Calculations on Ta8MnMo (P-1) (at 10 gigapascals) with LDA yield a density of states within about 0.2 eV of the Fermi level of 0.889 states/eV per atom.
Calculations on CdHg3Se4 (Cm) with SevenNet-0+D3(BJ) (machine-learned potential) yield a volume of 29.4 Å³ per atom.
With r2SCAN, we obtain for Hf2N2S (P6_3/mmc) (remark: without LO-TO splitting) a top optical phonon of 651 cm⁻¹.
Experimentally, In2S3 (β, I41/amd) has a smallest direct gap of 2.0 eV (300 K, optical). With LDA, we obtain for In2S3 (diindium trisulfide) (R-3m) a calculated smallest direct gap of 0.735 eV.
With r2SCAN, we obtain for Ga3AlPAs3 (Pmm2) (-3% biaxial strain parallel to (001)) a longest distance from Ga to its first shell of neighbours of 2.420 Å and a strain normal to the (001) plane of 2.607 %.
With r2SCAN, we obtain for Rb2SrSn2Se4 (C2/m) (remark: doubtful) a hole mass (harmonic mean over directions) of 0.636 m_e.
Calculations on YOs2GeAs (I4mm) with MACE-MPA-0 (machine-learned potential) yield an elastic constant C44 of 37.68 GPa, a Poisson's ratio (Hill average) of 0.330, a longitudinal speed of sound in a polycrystal of 4.351 km/s, a transverse speed of sound in a polycrystal of 2.193 km/s and an elastic Debye temperature of 279.7 K.
Experimentally, LiAlGe (F-43m) has a volume of 17.81 Å³/atom (293 K, diffraction). Calculations on LiAlGe (F-43m) with r2SCAN yield a volume of 17.7 Å³ per atom.
Calculations on Ba2CuN2 (I4/mmm) (using the Ca2CuN2 cell parameters) with r2SCAN yield a resistivity times mean free path, ρλ (along c) of 60.19 10⁻¹⁶ Ω m².
Calculations on FeIr7 (Fm-3m) (at 20 GPa) with AM05 (remark: not the ground state; doubtful) yield a density of states within about 0.2 eV of the Fermi level of 1.030 states/eV per atom.
With HSE06, we obtain for In2AlP2N (Cm) (remark: doubtful) a hole mass (harmonic mean over directions) of 0.535 m_e.
With PET-OMAD-S+D3(BJ) (machine-learned potential), we obtain for RbKPdBr4 (Pmmm) a shear modulus (Hill average) of 8.88 GPa, a Young's modulus (Hill average) of 22.23 GPa, a Poisson's ratio (Hill average) of 0.251, a longitudinal speed of sound in a polycrystal of 2.553 km/s, a transverse speed of sound in a polycrystal of 1.471 km/s and an elastic Debye temperature of 153.5 K.
Calculations on OF2 (I41/amd) (at 1 GPa) with PBEsol+D3 yield a calculated smallest direct gap of 2.201 eV.
Calculations on AtCl3 (Cmc2_1) (strained +3.6% in shear between [100] and [001]) with PBEsol yield a calculated band gap of 1.19 eV.
Calculations on Au2H2SeS (Cm) with rVV10 yield a volume of 19.9 Å³ per atom.
Experimentally, AlFeO3 (Pna21) has a volume of 9.82 Å³/atom (30 K, diffraction). Calculations on AlFeO3 (Amm2) with mBEEF (remark: not the ground state; doubtful) yield a volume of 10.8 Å³ per atom.
With PBEsol, we obtain for Mg3Pt4Zn (I4/mmm) a density of states within about 0.2 eV of the Fermi level of 0.231 states/eV per atom, a shear modulus (Hill average) of 66.96 GPa, a Young's modulus (Hill average) of 175.1 GPa, an elastic constant C11 of 228.2 GPa, an elastic constant C12 of 111.5 GPa and an elastic constant C13 of 128.3 GPa.
As measured, Ga2AlN3 (alloy, P63mc) has a band gap of 4.09 eV (film, photoluminescence peak). With HSE06, we obtain for Ga2AlN3 (P3m1) (ε_[0001] = +1.5%, uniaxial) a calculated smallest direct gap of 3.500 eV.
With WC, we obtain for AlBP2 (R3m) (at 6 gigapascals) (remark: doubtful: the gap is so narrow that the bands may be crossed or inverted) a calculated band gap of 0.13 eV.
Calculations on Fe6Ga3AlV2 (Immm) with MACE-MPA-0 (machine-learned potential) yield a transverse speed of sound in a polycrystal of 3.476 km/s and an elastic Debye temperature of 503.4 K.
Calculations on NaOsF6 (R-3m) with r²SCAN+D3(BJ) yield a volume of 13.2 Å³ per atom.
With HSE06, we obtain for MgPtCuSn (F-43m) a volume of 16.5 Å³ per atom.
Calculations on CaY2SnO6 (R3) (+4.5% biaxial strain in the (10-10) plane, other dimensions held) with HSE06 yield a lowest optical phonon at the zone centre (negative if imaginary) of 119.6 cm⁻¹.
With r²SCAN+D3(BJ), we obtain for TiNbS (P4/nmm) a volume of 16.4 Å³ per atom.